formula & symmetry & method & result & experiment \\
\hline
cristobalite-type boron phosphate & I-4, tetragonal & r²SCAN+rVV10 & volume 10.3 Å³ per atom & volume = 10.38 Å³/atom (diffraction) \\
TiNb2Si6 & C222, orthorhombic & r²SCAN & shear modulus 145 GPa; Young's modulus 340 GPa & - \\
MgGa4SnTe4I4 & P3m1, trigonal & r²SCAN & shear modulus 9 GPa; Young's modulus 22 GPa & - \\
Na2CdSiSe4 & C2, monoclinic & HSE06+D3 & volume 24.2 Å³ per atom & - \\